Formula  Space group  System  Method  Remark  Result  experiment
RbSiH2  C2, monoclinic  -  r2SCAN+SOC  -  hole mass (harmonic mean over directions) 2.247 m_e  -
MgCdZr2Zn2  Imma, orthorhombic  -  DFT-PBEsol  -  longitudinal speed of sound in a polycrystal 4.476 km/s; transverse speed of sound in a polycrystal 2.452 km/s; elastic Debye temperature 306.0 K  -
InGaSeTe  P3m1  -1.5% biaxial strain in the (0001) plane  r2SCAN+D3(BJ)  -  lowest optical phonon at the zone centre (negative if imaginary) 15.98 cm⁻¹  -
TaPt6Al  P4/mmm  -  EAM (force field)  -  shear modulus (Hill average) 43.01 GPa; Young's modulus (Hill average) 121.2 GPa; elastic constant C11 246.8 GPa; elastic constant C12 207.5 GPa; elastic constant C13 204.2 GPa; elastic constant C33 262.8 GPa  -
ordered In0.6Ga0.4P  R3m, rhombohedral  -  DFT-r2SCAN  -  lowest optical phonon at the zone centre (negative if imaginary) 43.48 cm⁻¹; mean lattice thermal conductivity at 300 K 34.18 W/(m K); lattice thermal conductivity across the c axis at 300 K 36.74 W/(m K); mean lattice thermal conductivity at 300 K with a single isotope of each element 34.87 W/(m K)  -
Ti2GaP  R-3m  -  PET-MAD-S 1.6 (machine-learned potential)  -  shear modulus (Hill average) 46.26 GPa; Young's modulus (Hill average) 123.1 GPa; elastic constant C11 193.2 GPa; elastic constant C12 79.87 GPa; elastic constant C13 102.5 GPa; elastic constant C33 140.0 GPa  -
HgZn4SeTe4  Cm, monoclinic  +0.75% (001) biaxial strain  vdW-DF3-opt2  -  theoretical smallest direct gap 0.293 eV  -
SnGe3O6  R3  at 1 GPa  DFT-HSE06  -  theoretical band gap 3.82 eV  -
Rb2Sc2F4Br3Cl  I4mm, tetragonal  -3% (001) biaxial strain  DFT-r2SCAN  -  lowest optical phonon at the zone centre (negative if imaginary) -93.03 cm⁻¹; mean electronic relative permittivity 2.810; long-wavelength refractive index (mean over directions) 1.676; birefringence (extraordinary less ordinary index) 0.164  -
Y3AuNiCuAl3  P-6, hexagonal  -  DFT-r2SCAN  -  volume 19.4 Å³ per atom  -
ZrPtGeSi  Pmn2_1, orthorhombic  -  DFT-r2SCAN  -  density 9.351 g/cm³; mean distance to the nearest neighbour 2.537 Å; lattice constant a 3.985 Å; lattice constant b 6.224 Å; lattice constant c 5.542 Å  -
Ca3ZnO4  Cmmm  -  rigid-ion Morse (force field)  -  volume 12.6 Å³ per atom  -
CdPtH6  R-3, rhombohedral  -  DFT-PBEsol  -  volume 9.0 Å³ per atom  -
TiNi2Si2  I4/mmm, tetragonal  -  DFT-PBEsol  without LO-TO splitting  highest zone-center phonon 557 cm⁻¹  -
strontium orthostannate  P2_1/m, monoclinic  -  DD-r2SCANH  -  theoretical smallest direct gap 5.730 eV  Sr2SnO4 (Cmce): optical gap 4.6 eV (roughly, at an unstated temperature, by optical absorption)
magnesium telluride  F-43m, cubic  uniaxial strain ε = +1% along [001]  PBEsol+D3(BJ)-ATM  -  energy relative to the unstrained cell 0.185 meV/atom; uniaxial stress, positive in tension 0.188 GPa  -
YBiOS2  Ima2, orthorhombic  -  DFT-PBEsol  -  formation energy -1.67 eV per atom  -
ZrGeO4  I41/a  +4.5% biaxial strain in the (001) plane, other dimensions held  DFT-PBEsol  -  lowest optical phonon at the zone centre (negative if imaginary) 144.3 cm⁻¹; mean electronic relative permittivity 5.221; long-wavelength refractive index (mean over directions) 2.285; birefringence (extraordinary less ordinary index) -0.090  -
AgAlS2  P3m1  +1.5% biaxial strain in the (11-20) plane, other dimensions held  HLE16  -  theoretical band gap 2.77 eV  unstrained AgAlS2 (I-42d): band gap 3.13 eV (single crystal, room-temperature gap)
corundum-type indium(III) sulfide  -  -  DFT-HSE06  without LO-TO splitting  highest zone-center phonon 342 cm⁻¹  In2S3 (tetragonal defect spinel, I41/amd): highest zone-centre phonon 367 cm⁻¹ (Raman scattering)
CsNO2  Imm2  -  AM05  -  volume 24.4 Å³ per atom  -
fluorite-type PtSn2  -  -1% (111) biaxial strain  DFT-PBEsol  without LO-TO splitting  highest zone-center phonon 147 cm⁻¹  -
1T-MnSe2  P-3m1  +1.5% biaxial strain in the (0001) plane  rVV10  -  volume 21.4 Å³ per atom  unstrained MnSe2 (Pa-3): volume 22.02 Å³/atom (diffraction)
LaRuRhAs2  I-4m2, tetragonal  -  vdW-DF2  -  formation energy -0.68 eV per atom  -
GaAlNP  P3m1, trigonal  -  r2SCAN+rVV10  doubtful: it includes the strain energy of another functional's geometry  formation energy -0.66 eV per atom  -
ScSn2  Cmcm, orthorhombic  -  PET-OMAD-S (machine-learned potential)  -  shear modulus (Hill average) 38.58 GPa; Young's modulus (Hill average) 97.23 GPa; Poisson's ratio (Hill average) 0.260; longitudinal speed of sound in a polycrystal 4.158 km/s; transverse speed of sound in a polycrystal 2.368 km/s; elastic Debye temperature 276.7 K  -
LiBSe2  I-42d, tetragonal  at p = 1.5 GPa  r2SCAN+D3(BJ)  -  volume 17.0 Å³ per atom  -
ordered Hf0.5Ti0.5Zn  P4/mmm, tetragonal  -  DFT-PBEsol  -  density of states within about 0.4 eV of the Fermi level 0.867 states/eV per atom; highest zone-centre vibration of the computed cell 262.4 cm⁻¹  -
SrAgO2  P4/mmm, tetragonal  -  DFT-PBEsol  -  elastic Debye temperature 390.1 K  -
Ga4AlN4Sb  Imm2, orthorhombic  -  DFT-PBEsol  -  volume 13.5 Å³ per atom  -
NbAsP  P4/nmm, tetragonal  at the lattice parameters of HfAsP  HSE03  -  theoretical band gap 0.00 eV  -
Ca2Mg2AsS2Cl  Imm2, orthorhombic  -  DFT-r2SCAN  -  electron effective mass 0.48 electron masses  -